When CsTaSe3 (P63/mmc) is calculated with HSE06 hybrid DFT, the theoretical bandgap is 0.00 eV.

When rhombohedral LiBe(CO3)F (R3) is calculated with r2SCAN meta-GGA, the theoretical bandgap is 6.79 eV.

We ran HSE06 hybrid DFT on monoclinic Li3FeNbO5 (Cm) and found that its largest site-resolved magnetic moment is 3.41 μ_B, its magnetization is 0.00 T and its energetic preference for ferromagnetism over the lowest-lying alternative ordering is -34 meV per magnetic atom.

We ran HSE06 hybrid DFT on Sr2LuTaO6 (R-3) and found that its theoretical min. direct gap is 5.44 eV.

When (CH4O)(Cl2) (P21) is calculated with r2SCAN meta-GGA, the mass per unit volume is 1.36 g/cm^3, the decomposition energy (negative if stable) is 333 meV/atom and the cohesive energy (E_coh) is 3.19 eV atom⁻¹.

When hexagonal U2Hf3Ga3 (P63/mcm) is calculated with r2SCAN meta-GGA, the largest site-resolved magnetic moment is 1.90 μ_B, the magnetization is 0.00 T, the abs(P(EF)) is 0.0 % and the energetic preference for ferromagnetism over the lowest-lying alternative ordering is -12 meV per magnetic atom.

When V4SeS3 (Cmcm) is calculated with r2SCAN meta-GGA, the average volume per atom is 16.3 A^3/atom.

We ran r²SCAN+U on MgO (Fm-3m) and found that its average volume per atom is 9.3 A^3/atom. As measured, it has a volume of 9.44 Å³/atom (diffraction).

When Ba2Cu2US5 (C2/m) is calculated with r2SCAN meta-GGA, the net magnetic moment μ is 0.20 μB per atom.

When monoclinic Ca5Mn2AgBi5 (C2) is calculated with r²SCAN+rVV10, the ΔHf is -0.70 eV atom⁻¹.

We ran DFT (PBE) on orthorhombic RbNi2P (Pmmn) and found that its net magnetic moment μ is 0.00 μB per atom.

We ran r²SCAN+rVV10 on delafossite CuTaN2 and found that its ΔHf is -0.74 eV atom⁻¹.

We ran r2SCAN meta-GGA on double perovskite Ca3WO6 and found that its ΔHf is -3.06 eV atom⁻¹. In experiments on it, the formation enthalpy is -2930.5 kJ/mol (298 K).

When monoclinic Mg5S3Cl4 (C2/m) is calculated with HSE06 hybrid DFT, the theoretical min. direct gap is 4.97 eV.

We ran r²SCAN+rVV10 on YCuTe2 (P3m1) and found that its elastic shear modulus is 27 GPa and its tensile modulus is 69 GPa.

When orthorhombic FeOBr (I212121) is calculated with DFT (PBE), the largest site-resolved magnetic moment is 2.95 μ_B and the magnetization is 0.00 T.